We ran AM05 on K₄InBrCl₄ [Cm] (+2.4% biaxial strain in the (001) plane, other dimensions held) (remark: doubtful) and found that its electron effective mass m* is 0.68 m₀.
When La₂YIn₃S₆ [C2/m] (+1.5% biaxial strain in the (010) plane) is calculated with r²SCAN (remark: doubtful), the electron effective mass m* is 0.99 m₀.
When AgPS [Pnma] is calculated with GGA-PBEsol, the calculated band gap is 0.00 eV.
When In₇P₂As₂Sb₃ [R3m] is calculated with MACE-MPA-0 (machine-learned potential), the lowest zone-center optical phonon frequency (negative if imaginary) is 20.60 1/cm.
When SrZrTeO6 [P312] (at 9 GPa) is calculated with HSE, the calculated band gap is 4.82 eV.
When B2PAs [R3m] (+2.4% biaxial strain in the (10-10) plane, other dimensions held) is calculated with r²SCAN-L, the electron effective mass m* is 0.32 m₀.
When TiZnCd₂ [P4/mmm] is calculated with HSE, the formation energy from the elements is 0.03 eV atom⁻¹.
We ran SevenNet-l3i5 (machine-learned potential) on Ag₃VS₃Te [R3m] and found that its compression modulus is 23 GPa.
We ran r²SCAN on ullmannite-type IrBiSe (-1.6% uniaxial strain along [111]) and found that its electron effective mass m* is 0.26 m₀.
We ran GGA-PBEsol on V₅RuSi₂ [P4̄m2] and found that its compression modulus is 231 GPa.
We ran r²SCAN on PtNi₆Cu [P4/mmm] and found that its transverse elastic wave velocity in the polycrystal is 2.937 km s⁻¹ and its Debye temperature Θ_D from the average sound velocity is 435.4 K.
When PbB₂SnO₆ [R3̄] is calculated with r²SCAN, the single-crystal elastic constant C33 is 119.3 GPa, the single-crystal elastic constant C44 is 41.62 GPa, the Poisson's ratio (Voigt–Reuss–Hill average) is 0.318, the v_L (polycrystal) is 5.590 km s⁻¹, the transverse elastic wave velocity in the polycrystal is 2.890 km s⁻¹ and the Debye temperature Θ_D from the average sound velocity is 419.1 K.
When Ta₂MoSe₄Te₂ [P6̄m2] is calculated with rev-vdW-DF2, the cell volume per atom is 23.7 A^3/atom.
When InAl₂N₂As [P3m1] is calculated with r²SCAN, the D_calc is 4.942 g/cm3, the average nearest-neighbour interatomic distance is 2.044 Å, the cell parameter a is 3.069 Å, the c lattice constant is 22.39 Å and the avg. 1NN shell distance (In site) is 2.258 Å.
We ran LDA on MgBeZn2Se4 [I-42m] and found that its directionally averaged hole effective mass (harmonic mean) is 0.309 m₀.
We ran r²SCAN on La3FeO6 [Cmc21] and found that its calculated E_g sampled on the k-grid (possibly larger than the full-zone gap, set to 0 when less than 0.1 eV) is 2.52 eV.
We ran GAM on Y₂NiO₄ [I4/mmm] and found that its net spin moment is 0.00 Bohr magnetons per atom.
When MnRu4Si3 [I4/mmm] (on the lattice of MnRu4Ge3) is calculated with HSE, the near-Fermi-level density of states (DOS, window half-width ≈ 0.4 eV) is 0.286 states/eV per atom and the maximum local spin moment is 4.128 μB.
When Cr₂TaMoC₄ [Pmm2] (+1.5% uniaxial strain along [010], other dimensions held) is calculated with GGA-PBEsol, the near-Fermi-level density of states (DOS, window half-width ≈ 0.2 eV) is 0.479 states/eV per atom, the energy difference ΔE with respect to the unstrained lattice is 5.077 meV/atom and the applied uniaxial stress (σ > 0 for tension) is 11.63 GPa.
We ran LDA (VWN) on Ta₅CN₄ [R3̄m] (at 6 GPa) and found that its near-Fermi-level density of states (DOS, window half-width ≈ 0.2 eV) is 0.358 states/eV per atom.
When LiVPtZn [F-43m] is calculated with LDA, the cell volume per atom is 12.7 A^3/atom.
We ran PET-OMat-S (machine-learned potential) on Au₃CuInBi [P3m1] (remark: doubtful: it relaxed to a cell whose proportions differ from the given one's by over 8%) and found that its isotropic shear modulus μ (Hill approximation) is 9.96 GPa, its Hill Young's modulus E_H is 28.31 GPa, its single-crystal elastic constant C11 is 110.7 GPa, its single-crystal elastic constant C12 is 63.25 GPa, its single-crystal elastic constant C13 is 69.09 GPa and its single-crystal elastic constant C33 is 58.60 GPa.
We ran GGA-PBEsol on HfWO₄ [I4̄m2] and found that its cell volume per atom is 12.4 A^3/atom.
We ran GGA-PBEsol on PuCd₃ [Pm3̄m] (remark: not the ground state) and found that its formation energy from the elements is 0.01 eV atom⁻¹.
We ran SOGGA on NiCu₄Ag₂In₂ [C2/m] and found that its near-Fermi-level density of states (DOS, window half-width ≈ 0.2 eV) is 0.362 states/eV per atom.
When Ca₂NiN₂ [C2/m] (-0.5% uniaxial strain along [010]) is calculated with HISS, the cell volume per atom is 15.2 A^3/atom. Experimentally, unstrained Ca2NiN2 (I4/mmm) has a volume of 15.56 Å³/atom (297 K, diffraction).
When Zr₆C [P3̄1m] is calculated with HSE, the cell volume per atom is 21.2 A^3/atom.
When HfTaWN₃ [P3m1] is calculated with WC, the near-Fermi-level density of states (DOS, window half-width ≈ 0.2 eV) is 0.392 states/eV per atom.
When tetradymite-type Bi₂Se₂Te (+2.4% uniaxial strain along [0001]) is calculated with mBJ, the directionally averaged hole effective mass (harmonic mean) is 0.691 m₀ and the median photon energy hν for optical transitions is 2.712 eV.
We ran GGA-PBEsol on Ag2Al [Cmcm] and found that its compression modulus is 116 GPa.
When Ti₃Ni₄Ge₄ [Immm] (at 6 GPa) is calculated with GGA-PBEsol, the cell volume per atom is 13.1 A^3/atom.
When LaYCu₂Si₂ [P3̄m1] is calculated with HSE (remark: doubtful: it includes the strain energy of another functional's geometry), the formation energy from the elements is -0.71 eV atom⁻¹.